r²SCAN+D3(BJ) gives a freestanding sheet of NbHfS2Te2 (space group P2/m) (layer number N = 1) an E_vac − EF of 4.78 eV.
GGA-PBEsol gives yttrium substituting for niobium in A15 AlNb3 (space group Pm-3n) (1 of 24 replaced) a substitution energy of 1.02 eV.
GGA-PBEsol gives In6NSb2PAs2 (space group Cm) a volume per atom of 27.0 Å^3/atom.
DFT-LDA predicts that iridium substituting for niobium (site 1 of 2) in NbBiO4 (space group P-1) (1 of 4 replaced) (remark: doubtful: the moment doesn't fit the electron count, so bands are partly filled on this k-mesh) has a computed max. energy gap near EF of 1.341 eV and a computed HOMO-LUMO energy gap ΔEHL of 0.000 eV. Measurements on NbBiO4 (P-1) find an optical gap of 3.36 eV (at an unstated temperature, by diffuse reflectance, on a polycrystal).